DFT results

We ran PBE+D3(BJ) on a two-dimensional structure of WS2 (tungsten disulfide) (Pmn21) (2 layers) and found that its E_vac − E_F is 5.59 eV. When WS2 (P63/mmc) is measured, the work function is 4.9 eV (monolayer, doped).
When the (100) facet of ordered Cd0.2Zn0.8S (I-4m2) (3.9 Å film) is calculated with PET-OMAD-S (machine-learned potential), the surface energy σ is 0.40 J/m2.
We ran GGA-PBEsol on the (001) surface of Al2Si2O7 (C2/c) (8.8 Å film) and found that its surface energy σ is 1.49 J/m2.
When a two-dimensional structure of WMoS2Se2 (Cm) (1 layer) is calculated with PBE+D3(BJ), the computed bandgap is 1.54 eV. Measurements on WMoS2Se2 (alloy, P63/mmc) find an optical gap of 1.74 eV (nanostructure, UV-Vis absorbance).
We ran PW91 on the (10-10) facet of SiAl2 (P-3m1) (7.4 Å film) and found that its surface energy σ is 0.73 J/m2.
When MgZn5O6 (R3) is calculated with GGA-PBE, the lattice parameter a is 5.694 angstrom and the cell length c is 15.86 angstrom.
When Hg substituting for Al in B2 RuAl (Pm-3m) (1 in 16) is calculated with GGA-PBEsol, the DOS within ~0.4 eV of E_F is 0.738 states/eV per atom.
We ran GGA-PBEsol on the (0001) facet of YGa3 (P63/mmc) (9.0 Å film) and found that its computed bandgap is 0.00 eV.
We ran PBE+D3 on the (110) facet of chalcopyrite copper aluminum disulfide (I-42d) (7.5 Å film) (remark: doubtful: it includes the strain energy of another functional's geometry) and found that its surface energy σ is 0.78 J/m2.
When the (11-20) facet of ZnGeN2 (zinc germanium nitride) (R3m) (9.7 Å film) is calculated with GGA-PBE, the surface energy σ is 1.05 J/m2.
When the (110) facet of sphalerite (zinc sulphide) (7.6 Å film) is calculated with GGA-PBEsol, the surface energy σ is 0.53 J/m2.
When the (100) facet of InAl4P3As2 (Imm2) (8.0 Å film) is calculated with DFT-LDA, the CBM depth below vacuum is 4.39 eV.